Computed values

At the r²SCAN+rVV10 level, the (101) surface plane of Ag2CdGeSe4 [I-4, no. 82] shows a surface energy of 0.42 J/m2. According to r²SCAN, ScSbO3 [Pmmn, no. 59] has a calculated least direct gap of 2.98 eV. At the HSE06+D3 level, HoSc15In16S48 [P1] (remark: 4f levels left out) shows a calculated band gap of 2.62 eV. At the r²SCAN level, Ag16Hg8Ge7IrS32 [P1, no. 1] shows a calculated band gap of 0.34 eV. According to an estimate of Ce³⁺'s light (r²SCAN+U ΔSCF and a learned potential's force constants), Na3GdI6 [C2, no. 5] has an estimated Stokes shift of Ce³⁺ of 0.08 eV and an estimated width of each of Ce³⁺'s two emission bands at 300 K of 110 meV. According to the study of a defect (r²SCAN, against HSE06's band edges), interstitial Li in Cu2HgSiTeS3 [Cm] has a defect's formation energy in mid-gap, under the growth that favours it of 0.82 eV and an interstitial's formation energy in mid-gap, from its element of -1.16 eV. According to r²SCAN, wurtzite gallium monoarsenide [P6_3mc, no. 186] has a formation energy of -0.44 eV/atom. As measured, GaAs (zincblende, F-43m) has a formation enthalpy of -74.1 kJ/mol (298.15 K). According to RPBE, the (201) surface of Hf2TaSi2 [P4/mbm] (remark: on (201)) has a barrier to splitting gaseous CO in RPBE of 0.00 eV. According to r²SCAN, TiTaTc2 [Fm-3m] has a volume of 15.4 Å³/atom. According to HSE, Sn4Se3S [Pm, no. 6] has a volume of 27.2 Å³/atom. According to the study of a defect (r²SCAN, against HSE06's band edges), interstitial H in SnTaO3 [C2] has a defect's formation energy in mid-gap, under the growth that favours it of 0.01 eV. According to HSE, Zn2GeSiN4 [P21] has a calculated least direct gap of 4.20 eV. According to r²SCAN+rVV10, Zr3Zn5 [Cmcm, no. 63] has a formation energy of -0.32 eV/atom. At the the study of a defect in HSE06 (with r²SCAN+rVV10's lattice and size correction) level, a F interstitial (F_i) in 2H-moly disulfide shows a defect's donor level by HSE06, below the conduction-band bottom of 1.17 eV, a defect's acceptor level by HSE06, above the valence-band top of 0.28 eV and a defect's deepest level by HSE06, from the nearer band edge of 0.28 eV. At the DD-r²SCANH with spin-orbit coupling level, RbCu2TaTe4 [Ama2, no. 40] shows a calculated band gap of 1.99 eV. According to r²SCAN, HoNiGa2 [Cmcm] (remark: 4f moments left out) has a net magnetic moment of 0.00 μB/atom. According to r²SCAN, the (10-12) surface plane of Ni2TiSi [P6_3/mmc, no. 194] (treated as non-magnetic) has a surface energy of 2.46 J/m2. According to r²SCAN, hafnium(III) nitride [P6_3/mmc, no. 194] (treated as non-magnetic) has a formation energy of -1.95 eV/atom. Measurements on HfN (Fm-3m) find a formation enthalpy of -369.3 kJ/mol (298 K). At the optB86b-vdW level, Ta2Se [P4/nmm, no. 129] shows a volume of 18.9 Å³/atom. Measurements on it find a volume of 18.67 Å³/atom (diffraction). According to the study of a defect in DD-RSH-CAM (on r²SCAN+rVV10's structures), a H interstitial (H_i) in Ge2SeS [P2_1/m, no. 11] has a defect's acceptor level by DD-RSH-CAM, above the valence-band top of 0.82 eV, a defect's deepest level by DD-RSH-CAM, from the nearer band edge of 0.68 eV and an interstitial hydrogen's donor level below the conduction-band bottom, by DD-RSH-CAM of 0.68 eV. According to r²SCAN, Na4AlTiGe2O8(PO4) [Cc, no. 9] has a net magnetic moment of 0.00 μB/atom. According to r²SCAN, Pt3ZnB [R-3m, no. 166] has a density of 15.42 g/cm³, an energy above competing phases of -2 meV/atom, a cohesive energy of 5.37 eV/atom and a states at Fermi level of 0.17 per eV per atom. At the r²SCAN level, the (201) surface of Sc2Cu2In [P4/mbm] shows a work function of 3.73 eV. At the GGA-PBEsol level, Ge3TeSe2 [P-3m1, no. 164] shows a net magnetic moment of 0.00 μB/atom.